Calculated properties

When Te at the Se position (site 3 of 3) in ordered GeS₀.₅Se₁.₅ (Cm, No. 8) (5.56% Te) is calculated with HSE06+D3(BJ), the calculated widest gap near the Fermi level is 1.759 eV and the calculated gap between filled and empty levels is 1.759 eV.
When BiSbOS₂ (P4/nmm, No. 129) is calculated with mTASK, the calculated widest gap near the Fermi level is 0.656 eV and the calculated gap between filled and empty levels is 0.656 eV.
When W substituting for Te in TeO3 (R-3c) (1 in 8) is calculated with r²SCANh, the calculated widest gap near the Fermi level is 3.192 eV and the calculated gap between filled and empty levels is 3.192 eV. Experimentally, undoped TeO3 (VF3-type rhombohedral (phase I, beta-TeO3), R-3c) has a band gap of 3.25 eV (powder).
We ran BEEF-vdW on SrCu₂GeS₄ (P3₂21, No. 154) and found that its calculated widest gap near the Fermi level is 1.294 eV and its calculated gap between filled and empty levels is 1.294 eV. Experiment gives SrCu2GeS4 (trigonal) a band gap of 2.8 eV.
When P at the Se position (site 3 of 4) in ordered GaTe₀.₃₇₅Se₀.₅S₀.₁₂₅ (P1, No. 1) (1 in 8) is calculated with HSE06+D3(BJ), the calculated widest gap near the Fermi level is 0.874 eV and the calculated gap between filled and empty levels is 0.000 eV.
When a neutral I vacancy (site 2 of 4) in a sheet of ordered Zr₀.₅Ti₀.₅I₂ (36-atom cell) is calculated with HSE (remark: doubtful: the cells may be in different spin or electronic states, so their differences needn't come from the stated change), the calculated widest gap near the Fermi level is 0.853 eV.
We ran HSE12 on Te at the S position (next to 3 Mo) in ordered W₀.₅Mo₀.₅S₂ (P6̄m2, No. 187) (1 in 16) and found that its calculated widest gap near the Fermi level is 1.592 eV and its calculated gap between filled and empty levels is 1.592 eV. As measured, undoped W0.5Mo0.5S2 (alloy, P63/mmc) has a band gap of 1.4 eV (photoluminescence at ambient conditions).
We ran HSE on N at the O position (site 2 of 2) in zinc chromium tin oxide (ZnCr₂SnO₆) (R3, No. 146) (1 in 24) (remark: doubtful) and found that its calculated widest gap near the Fermi level is 1.744 eV.
We ran HSE on a neutral Mg vacancy in magnesium orthogermanate (Pbam, No. 55) (28-atom cell) and found that its calculated widest gap near the Fermi level is 2.859 eV, its calculated gap between filled and empty levels is 1.641 eV, its net spin moment of the cell is 2 μB and its largest spin moment on one atom is 0.618 μB. In the lab, Mg2GeO4 (spinel, Fd-3m) shows an optical gap of 5.1 eV (film, spectroscopic ellipsometry).
We ran BEEF-vdW on a neutral O vacancy in Fischer's salt (K₃CoN₆O₁₂) (44-atom cell) and found that its calculated widest gap near the Fermi level is 1.171 eV and its calculated gap between filled and empty levels is 1.171 eV.
When Sn at the In position (site 1 of 4) in ordered InSe₀.₅S₀.₅ (P6₃mc, No. 186) (1 in 24) is calculated with BEEF-vdW (remark: doubtful: the moment doesn't fit the electron count, so bands are partly filled on this k-mesh), the calculated widest gap near the Fermi level is 0.481 eV and the calculated gap between filled and empty levels is 0.000 eV.
We ran r²SCAN-L on magnesium cadmium mercury telluride (MgCd₂Hg₄Te₇) (P1, No. 1) and found that its calculated widest gap near the Fermi level is 0.250 eV and its calculated gap between filled and empty levels is 0.250 eV.
We ran mBJ on a neutral P vacancy in ordered AlP₀.₅As₀.₅ (P4̄m2, No. 115) (32-atom cell) (remark: doubtful: the cell's symmetry or starting geometry may have kept it from a lower structure) and found that its calculated widest gap near the Fermi level is 1.460 eV and its calculated gap between filled and empty levels is 0.000 eV.
When a two-dimensional structure of CaPS₃ is calculated with N12-SX, the calculated widest gap near the Fermi level is 3.915 eV and the calculated gap between filled and empty levels is 3.915 eV.
We ran HSE on ordered PbS₀.₁₂₅Se₀.₇₅Te₀.₁₂₅ (Cmmm, No. 65) and found that its calculated widest gap near the Fermi level is 0.754 eV and its calculated gap between filled and empty levels is 0.754 eV.
We ran r²SCAN on In at the Ga position (site 1 of 4) in Ga₆PAs₅ (Pmm2, No. 25) (1 in 24) and found that its calculated widest gap near the Fermi level is 1.083 eV and its calculated gap between filled and empty levels is 1.083 eV.
When Re substituting for Si in orthorhombic SiSe2 (Ibam) (1 in 16) is calculated with HISS, the calculated widest gap near the Fermi level is 1.729 eV, the calculated gap between filled and empty levels is 1.729 eV, the net spin moment of the cell is 1 μB and the largest spin moment on one atom is 0.649 μB. Experiment gives undoped SiSe2 (phase not stated) a band gap of 2.4 eV.
When Zn at the Li position in LiFeSiO₄ (Pc, No. 7) (1 in 4) is calculated with r²SCAN, the calculated widest gap near the Fermi level is 2.074 eV and the calculated gap between filled and empty levels is 0.000 eV.
We ran HSE on a neutral Se-on-Te antisite defect (site 5 of 6) in Zn₇SeTe₆ (R3m, No. 160) (42-atom cell) and found that its calculated widest gap near the Fermi level is 1.742 eV and its calculated gap between filled and empty levels is 1.742 eV.
When rubidium niobium chloride (RbNbCl₆) (R3̄m, No. 166) is calculated with revPBE0+SOC (remark: doubtful: it relaxed to a cell whose proportions differ from the given one's by over 8%), the calculated widest gap near the Fermi level is 4.155 eV, the calculated gap between filled and empty levels is 4.155 eV, the elastic constant C11 is 1.12 GPa, the elastic constant C12 is 0.72 GPa, the elastic constant C13 is 2.56 GPa and the elastic constant C33 is 16.33 GPa.
When cubic aluminum nitride (F4̄3m, No. 216) is calculated with TPSSh, the calculated widest gap near the Fermi level is 4.068 eV and the calculated gap between filled and empty levels is 4.068 eV. When it is measured, the band gap is 5.4 eV (zincblende, 0 K).
When α-arsenic telluride is calculated with HSE, the calculated widest gap near the Fermi level is 0.820 eV and the calculated gap between filled and empty levels is 0.820 eV. Experimentally, As2Te3 (C2/m) has a band gap of 1.0 eV (298 K).
We ran HSE on Ba at the La position in lanthanum iron oxide (La₃Fe₅O₁₂) (Ia3̄d, No. 230) (1 in 12) and found that its calculated widest gap near the Fermi level is 2.474 eV, its net spin moment of the cell is 99 μB and its largest spin moment on one atom is 4.229 μB.
We ran r²SCANh on LiBaOH (P4/nmm, No. 129) and found that its calculated widest gap near the Fermi level is 3.348 eV and its calculated gap between filled and empty levels is 3.348 eV.